r2SCAN gives U2AsN2 (space group P-3m1) a total magnetic moment per atom of 0.60 μB/atom.

r2SCAN gives ScPtAuAl (space group F-43m) a volume of 16.8 A^3/atom.

PBEsol predicts that Zn2SeTe (space group Cm) has a hole effective mass mh* harmonically averaged over directions of 0.206 m_0, a Hill-averaged shear modulus GH of 25.24 GPa, an E_Hill of 65.80 GPa, a Γ-point frequency of the computational cell's topmost phonon branch of 216.4 cm^-1, a Poisson's ratio from the Hill-averaged bulk and shear moduli of 0.304 and an aggregate compressional wave velocity VP of 4.007 km s⁻¹.

PBEsol predicts that Fe5Co6Ga (space group Immm) has a density of states N(E) averaged over approximately EF ± 0.4 eV of 0.772 states/eV per atom, a spin polarization near the Fermi level of -54.83 % and a maximum atom-resolved spin moment of 2.779 μB.

r2SCAN+SOC predicts that Mg5Pd4Ni (space group P4/mmm) (remark: doubtful) has a density of states N(E) averaged over approximately EF ± 0.2 eV of 0.315 states/eV per atom.

MACE-MPA-0 (machine-learned potential) predicts that Cr4Fe2PtNi3 (space group P4mm) has a formation energy per atom of 0.12 eV/atom.

HSE06 predicts that Ti2TaMoC3 (space group P-1) (-1% (010) biaxial strain) has a theoretical E_gap of 0.00 eV.

PET-OMat-S (machine-learned potential) gives Mg2CuAu3Zn10 (space group Cm) a volume of 16.3 A^3/atom.

rev-vdW-DF2 gives SnGe6Se3Te4 (space group R3m) (+0.75% (0001) biaxial strain) (remark: doubtful) an electron effective mass of 0.36 m_0.

OFR2 predicts that Y3Sc3P2As3Sb (space group Cm) has a density of states N(E) averaged over approximately EF ± 0.4 eV of 0.135 states/eV per atom.

r2SCAN gives Mn4Pd8MgZnBi2 (space group C2/m) a volume of 16.4 A^3/atom.

PBE0-1/3 gives C36H30Se6 (space group P-1) a theoretical smallest valence-to-conduction band gap at the same k-point of 2.895 eV.

PBEsol predicts that Fe6InGaB (space group P-6) (treated as non-magnetic) has a volume of 11.1 A^3/atom.

PBEsol predicts that TiCrAs2 (space group Pmc21) has a theoretical E_gap of 0.00 eV.

HSE06 predicts that K6OSe2 (space group P-3m1) (+3% [1-100]/[0001] shear strain) has a theoretical E_gap of 2.69 eV.

PET-OMat-S (machine-learned potential) predicts that Y2Cu2Te (space group P-6m2) has a second-order elastic constant C44 of 24.26 GPa, a Poisson's ratio from the Hill-averaged bulk and shear moduli of 0.351, an aggregate compressional wave velocity VP of 4.003 km s⁻¹, a polycrystalline transverse sound velocity of 1.917 km s⁻¹ and a ΘD (elastic) of 224.6 K.

Experimentally, Rb2PtCl6 (Fm-3m) has a volume of 26.81 Å³/atom (diffraction). PBEsol predicts that vacancy-ordered double perovskite Rb2PtCl6 (space group Fm-3m) has a volume of 26.9 A^3/atom.

TM gives AgIrS2 (space group P-3m1) a hole effective mass mh* harmonically averaged over directions of 0.375 m_0.

SevenNet-l3i5+D3(BJ) (machine-learned potential) gives CdGaSbS (space group R3m) a second-order elastic constant C44 of 14.64 GPa, a Poisson's ratio from the Hill-averaged bulk and shear moduli of 0.344, an aggregate compressional wave velocity VP of 3.587 km s⁻¹, a polycrystalline transverse sound velocity of 1.749 km s⁻¹ and a ΘD (elastic) of 195.6 K.

In the lab, H8TiN2F6 (P-3m1) at ambient pressure shows a volume of 8.39 Å³/atom (diffraction). rev-vdW-DF2 gives H8TiN2F6 (space group P-3m1) (at 2 GPa) a volume of 7.9 A^3/atom.

PET-OMAD-S (machine-learned potential) predicts that Sc2PdSi2 (space group C2/m) (+1.2% uniaxial strain along [001]) has a total energy per atom referenced to zero strain of 1.123 meV per atom and a uniaxial stress σ (positive in tension) of 1.737 GPa.

SevenNet-l3i5 (machine-learned potential) predicts that LiYbCd (space group P-6m2) (-1.5% uniaxial strain along [11-20]) has a total energy per atom referenced to zero strain of 0.711 meV per atom and a uniaxial stress σ (positive in tension) of -0.570 GPa.

PET-OMat-S (machine-learned potential) predicts that Ru2PdNiSiGe3 (space group P1) (P1 atomic arrangement with 17% mixed pairs) (remark: doubtful: a label or description may not fit the structure that was computed) has a relative energy vs. Cm ordering of -7.051 meV per atom.

In experiments on unstrained CuSiO3 (dehydrated dioptase, R-3), the band gap is 3.52 eV (powder, 300 K, UV-VIS reflectance). PBEsol+DMFT predicts that CuSiO3 (space group Pmma) (-1.6% biaxial strain in the (001) plane) (remark: not the ground state) has a theoretical E_gap of 3.98 eV.